[PBEsol] ordered Cd0.125Zn0.875S in P3m1, +3.6% [0001]/[1-100] shear strain: calculated band gap = 1.41 eV
[PBEsol] TaCo4Al in P-3m1, no spin: calculated band gap = 0.00 eV
[HSE06@PBE] Na2PtH6 in Fm-3m, biaxial ε_∥ = +3%, (001) plane: calculated band gap = 4.36 eV
[PBEsol] Sc2TaNbSe6 in R3, +2% biaxial strain in the (0001) plane: calculated band gap = 0.00 eV
[HSE06@PBE] Ca3WO6 in R-3, +2% biaxial strain in the (0001) plane: calculated band gap = 5.13 eV [expt.: unstrained Ca3WO6 (P21/c): band gap = 3.6 eV (powder, diffuse reflectance)]
[WC] GeSb2Te4, sheet, +3% biaxial strain in its plane (remark: doubtful: the gap is so narrow that the bands may be crossed or inverted): calculated band gap = 0.02 eV
[PW91] Pb2ZnS2Se in P3m1: calculated band gap = 0.00 eV
[PBE] SnHfO4 in P-421m: calculated band gap = 2.65 eV
[rev-vdW-DF2] PtCu5 in Cmmm, under uniaxial strain of -1% in the [001] direction: calculated band gap = 0.00 eV
[GW (G0W0 from PBE)] cubic perovskite strontium titanate, under uniaxial strain of +1% in the [110] direction: calculated band gap = 3.27 eV [expt.: unstrained SrTiO3 (Pm-3m): band gap = 3.2 eV (bulk)]
[r2SCAN] AuCuO2 in R-3m, cell parameters taken from LaCuO2: calculated band gap = 0.00 eV
[HSE06@PBE] Tl2CdSnTe4 in I-42m: calculated band gap = 0.92 eV
[LAK] Hf2TiN3 in P-3m1: calculated band gap = 0.00 eV
[PBE0@PBE] CdZnSe2 in P-4m2: calculated band gap = 2.46 eV [expt.: CdZnSe2 (alloy, F-43m): band gap = 2.1 eV (experimental value quoted from Adachi's 2009 compilation)]
[GW (G0W0 from LDA)] InAlPAs in P3m1, -2.4% equibiaxial strain in (0001), other strain components zero: calculated band gap = 1.00 eV
[GW (G0W0 from PBE)] YScCl6 in R3: calculated band gap = 6.92 eV
[PBEsol] ordered In0.5Al0.5N in P4/mmm: calculated band gap = 1.25 eV [expt.: In0.5Al0.5N (alloy, wurtzite, P63mc): optical gap = 2.56 eV (film, sputtered on sapphire, degenerate n-type 10^20-10^21 cm-3, Burstein-Moss shifted)]
[PBE] SeMoO6 in Amm2: calculated band gap = 0.00 eV
[HSE06@PBE] M'-lutetium tantalate, biaxial ε_∥ = +3%, (001) plane: calculated band gap = 6.07 eV
[PW91] ordered Ga0.5Al0.5N in P3m1: calculated band gap = 2.88 eV
[HSE03] KMoS2 in P-1, +2% uniaxial strain along [100]: calculated band gap = 1.22 eV
[PBE] BaPb2As2O8 in P1, biaxial ε_∥ = +1%, (010) plane: calculated band gap = 3.08 eV
[GW (G0W0 from PBE)] aluminum nitride, biaxial ε_∥ = +0.8%, (11-20) plane: calculated band gap = 5.70 eV [expt.: unstrained AlN (2H, P63mc): band gap = 6.2 eV (300 K)]
[GW (G0W0 from PBE)] AlH3 in R-3c: calculated band gap = 4.57 eV [expt.: optical gap = 3.72 eV (powder, UV-vis diffuse reflectance absorption edge)]
[HSE06@PBE] Ga3Al2P5 in Imm2: calculated band gap = 2.27 eV
[PBEsol] HfTiGe2Si2 in F222, biaxial ε_∥ = +2.4%, (001) plane: calculated band gap = 0.00 eV
[WC] ordered Si0.5Ge0.5 in Pmma, biaxial ε_∥ = -3%, (100) plane: calculated band gap = 0.00 eV [expt.: Si0.5Ge0.5 (alloy, amorphous): optical gap = 1.45 eV (film, hydrogenated a-Si,Ge:H, about 50 at.% Ge, glow discharge, Tauc plot)]
[HSE06@PBE] aluminum phosphide in R-3m: calculated band gap = 1.30 eV [expt.: AlP (F-43m): band gap = 2.52 eV]
[PBE+D3(BJ)] LiBiBr4 in C2/m: calculated band gap = 2.42 eV
[revPBE] hafnium disulfide in Fm-3m: calculated band gap = 0.00 eV [expt.: HfS2 (hexagonal): band gap = 2.0 eV (indirect)]
[PBEsol] Nb2B in P-3m1, cell parameters taken from Nb2C: calculated band gap = 0.00 eV
[r2SCAN] Al3AsSb2 in P3m1: calculated band gap = 0.76 eV